{"formula": "α-PbO2-type GeO2", "case": "-1.5% (001) biaxial strain", "xc": "LAK", "computed minimum direct energy gap [eV]": 3.216, "lab value": "unstrained GeO2 (rutile, P42/mnm): band gap 4.68 eV (10 K, optical absorption)"}
{"formula": "AgHg2InSe2S2", "sg": "Fmm2", "xc": "HSE06", "energy of mixing ΔE_mix (reference states: AgHg2InS4 and AgHg2InSe4, both in space group I-42m) [meV per atom]": 4.599}
{"formula": "LaZnPO", "sg": "P4/nmm, No. 129", "xc": "LAK", "remark": "doubtful: it includes the strain energy of another functional's geometry", "ΔEf [eV per atom]": -2.13}
{"formula": "ScSbS2F2", "sg": "Pmn21", "xc": "SevenNet-l3i5+D3(BJ) (machine-learned potential)", "volume [Å³/atom]": 20.0}
{"formula": "CaAg2GeS4", "sg": "I222", "xc": "r²SCAN+D3(BJ)", "remark": "doubtful", "static εr": 14.3}
{"formula": "NaAgTe", "sg": "F-43m, No. 216", "xc": "GGA-PBEsol", "harmonic average of the effective mass of holes over crystal directions [m_e]": 0.155, "Hill shear modulus [GPa]": 13.55, "aggregate Young's modulus Y (VRH) [GPa]": 36.27, "single-crystal elastic constant C11 [GPa]": 52.25, "single-crystal elastic constant C12 [GPa]": 29.93}
{"formula": "CaZn2PBr3", "sg": "Pm, No. 6", "xc": "GW (G₀W₀@r²SCAN)", "computed band gap [eV]": 3.37}
{"formula": "wurtzite CdTe", "case": "+3% (11-20) biaxial strain, out-of-plane dimension fixed", "xc": "HSE06", "computed band gap [eV]": 1.25, "lab value": "CdTe (P63mc): band gap 1.47 eV (film, UV-Vis absorption)"}
{"formula": "PtRhCu2", "sg": "Fm-3m", "xc": "GGA-PBEsol", "maximum site-projected spin moment [Bohr magnetons]": 0.511}
{"formula": "ordered TiTa0.5Nb1.5", "sg": "P3m1, No. 156", "case": "fixed Ti2TaW3 cell", "xc": "GGA-PBEsol", "electronic density of states near the Fermi level (within about 0.2 eV) [states/eV per atom]": 1.363, "unscreened plasma energy averaged over polarisation directions [eV]": 5.240, "intraband plasma frequency ωp (E ∥ ab) [eV]": 4.741, "intraband plasma frequency ωp (E ∥ c) [eV]": 6.116, "product of resistivity and electron mean free path, averaged over directions [10⁻¹⁶ Ω m²]": 6.917, "basal-plane resistivity scaling figure of merit (ρ0λ) [10⁻¹⁶ Ω m²]": 7.892}
{"formula": "La2S2Se", "sg": "Immm, No. 71", "xc": "AM05", "volume [Å³/atom]": 32.8}
{"formula": "HfSSe", "sg": "P3m1, No. 156", "case": "pressurized to 1.5 GPa", "xc": "HSE06+D3(BJ)", "volume [Å³/atom]": 21.7}
{"formula": "ordered Cd0.8Zn0.2S0.4Se0.6", "sg": "Imm2, No. 44", "xc": "PET-OMat-S (machine-learned potential)", "bulk modulus B0 [GPa]": 49}
{"formula": "ordered Cs2AuP0.5Sb0.5", "sg": "Amm2, No. 38", "xc": "r²SCAN", "lowest optical phonon frequency at Γ (imaginary shown as negative) [cm^-1]": 26.91, "average high-frequency dielectric constant": 6.271, "orientationally averaged refractive index in the long-wavelength limit": 2.504}
{"formula": "NbZr3C2N2", "sg": "Cmmm, No. 65", "xc": "r²SCAN+SOC", "electronic density of states near the Fermi level (within about 0.2 eV) [states/eV per atom]": 0.311}
{"formula": "NbCu2", "sg": "I4/mmm, No. 139", "xc": "vdW-DF", "lowest optical phonon frequency at Γ (imaginary shown as negative) [cm^-1]": 140.0}
{"formula": "YCuSn", "sg": "P6_3mc, No. 186", "xc": "HISS+SOC", "electronic density of states near the Fermi level (within about 0.2 eV) [states/eV per atom]": 0.100}
{"formula": "WTaNb2C2", "sg": "P3m1", "xc": "GGA-PBEsol", "remark": "without LO-TO splitting", "ω_max(Γ) [cm^-1]": 662}
{"formula": "PtAu5", "sg": "C2/m, No. 12", "case": "pressurized to 12 GPa", "xc": "BEEF-vdW", "computed band gap [eV]": 0.00}
{"formula": "HgSe", "sg": "Pnma, No. 62", "case": "-1.5% (100) biaxial strain", "xc": "PET-OMAD-S+D3(BJ) (machine-learned potential)", "remark": "doubtful: it relaxed to a cell whose proportions differ from the given one's by over 8%", "E(ε) − E(0) [meV per atom]": 2.132, "average in-plane stress (tensile positive) [GPa]": -0.883}
{"formula": "Ta2NiPdAl2", "sg": "C2/m, No. 12", "xc": "HSE06", "computed band gap [eV]": 0.00}
{"formula": "Pt5GaP", "sg": "P4/mmm", "case": "-4.5% uniaxial strain along [110]", "xc": "rMS-RPBEl", "volume [Å³/atom]": 14.6}
{"formula": "chalcopyrite LiAlTe2", "xc": "LDA", "ΔEf [eV per atom]": -0.69}
{"formula": "ordered LiCl0.5I0.5", "sg": "I-42d, No. 122", "case": "-1.5% (001) biaxial strain", "xc": "vdW-DF3-opt1", "volume [Å³/atom]": 25.1}
{"formula": "ZrMoC2", "sg": "R3m", "xc": "BLYP", "electronic density of states near the Fermi level (within about 0.2 eV) [states/eV per atom]": 0.069}
{"formula": "LuAlO3", "sg": "R32", "xc": "HSE06", "computed band gap [eV]": 6.01}
{"formula": "Mn2SnNi9", "sg": "P-3m1", "xc": "PBEsol+SOC", "net spin moment [μB/atom]": 0.80}
{"formula": "ordered HgS0.25Se0.25Te0.5", "sg": "P3m1, No. 156", "xc": "GGA-PBEsol", "ΔEf [eV per atom]": -0.14}
{"formula": "BaHBrCl", "sg": "Pm, No. 6", "xc": "GGA-PBEsol", "lowest optical phonon frequency at Γ (imaginary shown as negative) [cm^-1]": 45.37, "average high-frequency dielectric constant": 3.325, "orientationally averaged refractive index in the long-wavelength limit": 1.823}
{"formula": "ordered In0.6Ga0.2Al0.2N", "sg": "R3m, No. 160", "case": "+1.5% (10-10) biaxial strain", "xc": "r²SCAN", "computed minimum direct energy gap [eV]": 0.396}
{"formula": "monoclinic V6C5", "sg": "C2/m, No. 12", "xc": "PET-OMAD-S (machine-learned potential)", "remark": "without LO-TO splitting", "ω_max(Γ) [cm^-1]": 809}
{"formula": "CuAuV2O6", "sg": "R3, No. 146", "xc": "r²SCAN+rVV10", "remark": "doubtful: it relaxed to a cell whose proportions differ from the given one's by over 8%", "ΔEf [eV per atom]": -1.72}